First-principles data

Crystal, Symmetry, Functional, Volume [Å³ per atom], experimental value
monoclinic Sb2Te2S, #6, r²SCAN+rVV10, 31.4, -
trigonal Au2AgKS2, #164, r2SCAN, 27.0, -
2H-GaP, -, r²SCANh, 20.2, GaP (F-43m): volume 20.24 Å³/atom (diffraction)
CuZn2AlPo4, I-42m, r²SCAN+rVV10, 30.6, -